Simulation summary

## Ga₂STe (P6̄m2, #187), under biaxial strain of +1.5% in the (0001) plane
r2SCAN+rVV10 results
volume: 26.4 Å³ per atom

## wurtzite GaN (P63mc)
PBE+D3(BJ) results
theoretical band gap: 1.96 eV
lab value: band gap 3.34 eV

## Ga2AlP2As (P3m1)
PBEsol+D3(BJ) results
theoretical smallest direct gap: 1.195 eV

## orthorhombic tridymite (O₂Si) (C222₁, #20), under biaxial strain of -2% in the (001) plane
HSE06@PBE results
theoretical smallest direct gap: 7.378 eV
lab value: unstrained O2Si (P42/mnm): optical gap 8.75 eV (single crystal, 290 K, optical absorption threshold)

## PbS₂Zn (P6̄m2, #187)
rev-vdW-DF2 results
lattice constant a: 3.886 Å
lattice constant c: 17.33 Å
density: 4.934 g/cm³
mean distance to the nearest neighbour: 2.466 Å
shortest distance from Zn to its first shell of neighbours: 2.245 Å
longest distance from Zn to its first shell of neighbours: 2.245 Å

## CdHgSTe (P3m1, #156), under biaxial strain of -0.8% in the (0001) plane
PET-OMat-S+D3(BJ) (machine-learned potential) results
lowest optical phonon at the zone centre (negative if imaginary): 14.30 cm⁻¹

## GaIn₃O₆ (R32, #155)
PBEsol results
formation energy: -1.72 eV per atom

## Heusler AlFe₂V, under biaxial strain of -2% in the (110) plane
WC results
remark: without LO-TO splitting
highest zone-center phonon: 422 cm⁻¹

## Ca2CeWS6 (P4/mmm)
r2SCAN results
remark: doubtful
magnetic moment: 0.16 μB per atom

## F₃OV (P2₁/c, #14), under biaxial strain of +0.75% in the (010) plane
PBE+D3(BJ) results
longest distance from V to its first shell of neighbours: 1.884 Å
strain normal to the (010) plane: -0.449 %

## Ca₂MnO₉P₂ (C2/c, #15)
PBE+U results
largest spin moment on one atom: 3.110 μB

## rock-salt SeY, under biaxial strain of -3% in the (001) plane
PBE results
density of states within about 0.2 eV of the Fermi level: 0.480 states/eV per atom
mean Fermi velocity: 8.435 10⁵ m/s
energy relative to the unstrained cell: 31.48 meV/atom
mean in-plane stress, positive in tension: -7.627 GPa

## AgK₅S₃ (P6̄2m, #189)
PET-OMat-S (machine-learned potential) results
formation energy: -0.82 eV per atom

## GeIn2S2Te2 (Imm2)
LDA results
density of states within about 0.2 eV of the Fermi level: 0.308 states/eV per atom

## Ag₂Br₂ClIIn₂ (P4mm, #99)
PBEsol results
formation energy: -0.56 eV per atom

## NbO₅W (I4mm, #107), under 3 GPa pressure
PBEsol results
lattice constant a: 5.230 Å
lattice constant c: 9.171 Å
density: 4.722 g/cm³
mean distance to the nearest neighbour: 1.862 Å
shortest distance from Nb to its first shell of neighbours: 1.883 Å
longest distance from Nb to its first shell of neighbours: 1.925 Å